Simulation summary

tetragonal Al2 Cu1 Rh3 [#123]; vdW-DF3-opt1; atomic volume: 13 A^3/atom
kesterite Cu₂ZnGeTe₄, +0.5% (110) biaxial strain; HSE06; calculated minimum direct energy gap: 0.832 eV; strain energy Es: 0.433 meV/atom; average in-plane stress (tensile positive): 0.504 GPa
trigonal As2 Cr1 Ti1 [#164]; HSE06; magnetic moment: 0.0 μB per atom
tetragonal Ac1 N4 P1 Zn2 [#121], under biaxial strain of +2.25% in the (100) plane, other dimensions fixed; r2SCAN; calculated energy band gap: 1.6 eV
rhombohedral Co1 K1 Se2 [#160]; PBEsol; calculated energy band gap: 0.5 eV
monoclinic In2 S1 Se2 [#8]; r2SCAN+D3(BJ); direction-averaged hole mass mh (harmonic mean): 0.770 m_0
trigonal Ag2 F6 Sn1 [#162]; PBEsol; electron effective mass m*: 0.45 m_0
rhombohedral B2 N1 P1 [#160], +4.5% (101̄0) biaxial strain; PBEsol; calculated energy band gap: 0.0 eV
tetragonal indium(III) arsenide (InAs) [#87]; HISS (remark: doubtful); average DOS within approximately ±0.2 eV of the Fermi level: 0.390 states/eV per atom
Li4CaBi2 [R-3m]; optB88-vdW; E_form: -0.7 eV/atom
orthorhombic zinc silicon nitride; AM05; calculated minimum direct energy gap: 3.706 eV
orthorhombic K2 Te2 Zn1 [#72]; DD-RSH-CAM; calculated energy band gap: 3.7 eV; vs expt.: band gap 3.0 eV (powder, optical)
trigonal Al4 As1 P2 Sb1 [#156], fixed Ga₄P₂AsSb cell; r2SCAN; mean distance to the closest neighbouring atom: 2.418 Å; average distance from the Al site to its 4 nearest neighbors: 2.463 Å
wurtzite zinc telluride [#186]; r2SCAN; a: 4.312 Å; c-axis length: 7.101 Å; crystallographic density Dx: 5.605 g/cm^3; mean distance to the closest neighbouring atom: 2.647 Å; avg. distance from Zn to its 4 NNs: 2.648 Å; vs expt.: a = 4.31, c = 7.09 Å (hexagonal high-temperature form, high-temperature form, above 430 C); ZnTe (cubic, F-43m): density 5.636 g/cm³ (single crystal, 298 K)
trigonal Cd3 Se5 Te1 Zn3 [#156]; r2SCAN+SOC (remark: doubtful: it includes the strain energy of another functional's geometry); E_form: -0.7 eV/atom
rhombohedral C1 Ge3 [#166]; GFN1-xTB (tight binding); atomic volume: 19 A^3/atom
monoclinic Ag2 S1 Se3 Si1 Zn1 [#8], under biaxial strain of -2.4% in the (100) plane, other dimensions fixed; LDA; strain energy Es: 13.23 meV/atom; average in-plane stress (tensile positive): -4.080 GPa
monoclinic S2 Se4 Sn3 [#8], +0.5% (001) biaxial strain; rVV10 (remark: without LO-TO splitting); highest-frequency Γ mode without LO–TO splitting: 273 1/cm
orthorhombic Si1 V5 [#65]; LDA; average DOS within approximately ±0.2 eV of the Fermi level: 1.001 states/eV per atom
orthorhombic Mn1 Pt2 [#71], fixed VPt₂ cell; r2SCAN+rVV10; magnetic moment: 1.3 μB per atom
V4ZnC2P [P-6m2], on the lattice of V4AlC2P; r2SCAN; mean distance to the closest neighbouring atom: 2.157 Å; average distance from the Zn site to its 12 nearest neighbors: 2.864 Å
Ga3AlO6 [R-3]; r2SCAN; frequency of the highest optical mode at Γ in the computed cell: 769.5 1/cm
rhombohedral Al2 Ga1 In1 N4 [#166], at 10 GPa; PBEsol; lowest q = 0 optical phonon frequency ν_opt (minus sign if imaginary): 115.1 1/cm; mean phonon thermal conductivity κph at a temperature of 300 K: 15.79 W/m·K; lattice thermal conductivity perpendicular to the c axis at 300 K: 17.86 W/m·K; lattice thermal conductivity κL along c at 300 K: 11.64 W/m·K; average lattice thermal conductivity of the isotopically pure crystal at 300 K: 15.87 W/m·K
monoclinic Cl1 Sb1 Te1 [#12]; rVV10 (remark: without LO-TO splitting); highest-frequency Γ mode without LO–TO splitting: 175 1/cm